DFT results

Calculations on Ti2MnFeRu4 (space group No. 139) with r²SCAN+rVV10 yield a magnetic moment of 0.9 μB/atom. With r²SCANh+SOC, we obtain for GaAl2In2BAs6 (space group Cm) an energy of mixing from GaAl4BAs6 and GaIn4BAs6 in the Cm structure of -4.921 meV/atom. Calculations on Ta3Rh (space group No. 225) with MACE-MPA-0 (machine-learned potential) yield a lowest optical phonon at the zone centre (negative if imaginary) of 125.4 cm⁻¹. With MACE-MPA-0 (machine-learned potential), we obtain for Ti4Ir (space group No. 87) (remark: without LO-TO splitting) a highest zone-center phonon of 245 cm-1. With r²SCAN+D4, we obtain for KBaSb (space group No. 216) a mean electronic relative permittivity of 5.529, a long-wavelength refractive index (mean over directions) of 2.351 and a birefringence (extraordinary less ordinary index) of 0.000. Calculations on LaAuGa2Al4 (space group No. 123) with GGA-PBEsol yield a volume of 19 Å³/atom. With PET-OMat-S+D3(BJ) (machine-learned potential), we obtain for RbBaSb (space group No. 129) a formation energy of -0.7 eV/atom. With GGA-PBEsol, we obtain for Cd4Bi (space group No. 164) a formation energy of 0.1 eV/atom. Calculations on AgCdAsS4 (space group No. 82) (at the lattice parameters of AgZnAsS4) with BEEF-vdW yield a calculated smallest direct gap of 1.495 eV. Calculations on HfZrSnSe5Te (space group No. 8) with rVV10 yield a calculated band gap of 0.0 eV. Calculations on LiGeNO (space group No. 59) with BLYP (remark: doubtful) yield a hole mass (harmonic mean over directions) of 0.656 m_e. With BEEF-vdW, we obtain for HfInSeS (space group R3m) a volume of 26 Å³/atom. Calculations on In3Al2AsSb4 (space group R3m) (at 3 GPa) with r2SCAN meta-GGA yield a lowest optical phonon at the zone centre (negative if imaginary) of 25.57 cm⁻¹. Calculations on MoWO4 (space group P4/mmm) with HSE06 hybrid DFT yield a highest zone-centre vibration of the computed cell of 726.1 cm⁻¹ and a largest spin moment on one atom of 1.494 μB. With PET-OMat-S (machine-learned potential), we obtain for Mn4Pd3Fe (space group P4/mmm) a bulk modulus of 113 GPa. Calculations on LaInAl3 (space group No. 107) with PBEsol+D3(BJ) yield a density of states within about 0.2 eV of the Fermi level of 0.500 states/eV per atom. Calculations on BaAgAuF6 (space group C2) with HSE03 (remark: doubtful: this method may have relaxed the cell to another structure than the given one; without LO-TO splitting) yield a highest zone-center phonon of 625 cm-1. Calculations on SrCd2F6 (space group P-31m) with GLLB-SC yield an electron effective mass of 0.68 m_e. With HISS+SOC, we obtain for PdTe2Se3 (space group No. 6) (remark: doubtful: the cell and its end members may not have kept one structure) an energy of mixing from PdTe5 and PdSe5 in the P2/m structure of -48.95 meV/atom. With r²SCAN+D3(BJ), we obtain for Sb2S2Se (space group R-3m) (at 4.5 GPa) (remark: without LO-TO splitting) a highest zone-center phonon of 299 cm-1. With rVV10, we obtain for germanium phosphide (GeP) (space group No. 160) (remark: without LO-TO splitting) a highest zone-center phonon of 355 cm-1. Experimentally, GeP (C2/m) has a highest zone-centre phonon of 375 cm⁻¹ (single crystal, polarised Raman). With rVV10, we obtain for nickel indium sulfide (NiIn2S4) (space group No. 12) a magnetic moment of 0.0 μB/atom. Calculations on InGa6Sb5As2 (space group No. 160) with GGA-PBEsol yield a density of states within about 0.4 eV of the Fermi level of 0.052 states/eV per atom. Calculations on Si7C (space group I-42m) (at 5 GPa) with r2SCAN meta-GGA (remark: without LO-TO splitting) yield a highest zone-center phonon of 732 cm-1.